Calculated properties

At the r2SCAN+rVV10 level, ThRbSbSe [R3m] shows a mass per unit volume of 5.98 g/cc, a formation energy with respect to competing phases of 62 meV per atom and an atomisation energy per atom of 4.54 eV/atom.

According to r²SCAN, Fe₂CuKO₄ [Pc] has a total magnetic moment per atom of 0.00 μ_B/atom.

At the r²SCAN level, NiCo₂MnSc₂ [C2/m] shows a V/N of 14.2 Å³/atom.

At the HSE06 level, ZnTe [P6₄22] shows a theoretical lowest direct bandgap of 1.33 eV. Experiment gives ZnTe (F-43m) a band gap of 2.26 eV.

According to r2SCAN+D4, P₃O₂F₁₁ [P1] (no spin) has a V/N of 14.8 Å³/atom.

At the r2SCANh level, PbWO4 [Cmc21] shows a V/N of 13.8 Å³/atom. As measured, PbWO4 (I41/a) has a volume of 14.91 Å³/atom (diffraction).

At the r²SCAN level, Ni₅Sr [Cmcm] shows a maximum atomic magnetic moment μ_max of 0.73 μB, a magnetization of 0.36 T, a magnitude of the spin polarization at the Fermi level of 59 % and a min(E_non-FM) − E_FM of 29 meV per magnetic atom.

According to r2SCAN+rVV10, Tl2Cu2HfO4 [C2/m] has an E_f of -1.64 eV/atom.

At the HSE06 level, NbTeSCl2 [Cm] shows a theoretical band gap of 1.55 eV.

According to r²SCAN, BaReO3 [C2/m] (no spin) has a mass per unit volume of 7.19 g/cc and an atomisation energy per atom of 5.93 eV/atom.

At the r²SCAN level, double perovskite RuErSr₂O₆ shows a V/N of 13.5 Å³/atom. Experiment gives it a volume of 13.54 Å³/atom (diffraction).

According to r2SCAN+U, U₂Fe₃K₂O₁₀ [P1] (remark: the magnetic order is undecided) has a total magnetic moment per atom of 0.00 μ_B/atom.

According to r²SCAN, ReWB₄ [Pmm2] has a total magnetic moment per atom of 0.00 μ_B/atom.

According to PBE, EuIn [Pm-3m] has a maximum atomic magnetic moment μ_max of 6.84 μB, a magnetization of 0.00 T, a magnitude of the spin polarization at the Fermi level of 0.0 % and a min(E_non-FM) − E_FM of -10 meV per magnetic atom.

At the r2SCAN+rVV10 level, Sr2Sn(Se4)(OH)6·6H2O [P-1] shows a mass per unit volume of 3.33 g/cc, a formation energy with respect to competing phases of -6 meV per atom and an atomisation energy per atom of 3.83 eV/atom.

According to DD-r2SCANH with spin-orbit coupling, YAsOSe2 [P2/c] has a theoretical band gap of 1.10 eV.

At the PBE level, YSi [Fm-3m] shows a total magnetic moment per atom of 0.00 μ_B/atom.

At the r²SCAN level, Cu₂Y [Fmmm] (no spin) shows a mass per unit volume of 6.67 g/cc, an atomisation energy per atom of 4.21 eV/atom and an electronic density of states at the Fermi level N(E_F) of 0.527 per eV per atom.

According to r²SCAN, RbMoF4 [P4/mbm] has an E_f of -2.77 eV/atom.

At the HSE06 level, TaCuK₂S₄ [Fddd] shows a theoretical lowest direct bandgap of 3.25 eV, a mass per unit volume of 3.42 g/cc and a formation energy with respect to competing phases of 13 meV per atom.

According to r2SCANh, LaCaH₅ [R3m] has an E_f of -0.68 eV/atom.

At the PBE level, BeCO3 [Pna21] shows an E_f of -1.86 eV/atom. Experimentally, BeCO3 (phase not stated) has a formation enthalpy of -234.6 kcal/mol (298 K).

According to HSE06, W2Se7 [P3m1] has a theoretical lowest direct bandgap of 1.49 eV.

According to r²SCAN, Be₂Sr₂SbAs₃ [Cm] has a theoretical band gap of 0.07 eV.

According to HSE06+MBD-FI (on r2SCAN+rVV10's structures), 1T-Sc₂CCl₂ [P-3m1] (scheme: MBD-FI, parts: layers) has an E_exf (HSE06+MBD-FI) of 14.5 meV Å⁻².

At the r²SCAN level, FeMoGe₃ [P-4c2] shows a mass per unit volume of 7.76 g/cc, a formation energy with respect to competing phases of 221 meV per atom, an atomisation energy per atom of 4.27 eV/atom and an electronic density of states at the Fermi level N(E_F) of 0.29 per eV per atom.

According to r2SCANh, Ag2MnS2 [Cc] has a total magnetic moment per atom of 0.00 μ_B/atom.

According to PBE, MoGd₃O₆ [R-3] has a mass per unit volume of 7.45 g/cc, a formation energy with respect to competing phases of 113 meV per atom and an atomisation energy per atom of 6.56 eV/atom.

At the r2SCAN+U level, Mn₂O₅ [Cmmm] shows a V/N of 11.3 Å³/atom.

At the HSE06 level, ZnCu₂Cl₄ [I-42m] shows a theoretical lowest direct bandgap of 3.19 eV.

At the r²SCAN level, RhCr₃Co₂S₈ [R-3m] shows an E_f of -0.85 eV/atom.

According to r2SCAN+U, SrCo3O6 [P-31c] has a maximum atomic magnetic moment μ_max of 1.05 μB, a magnetization of 0.00 T and a min(E_non-FM) − E_FM of -3 meV per magnetic atom.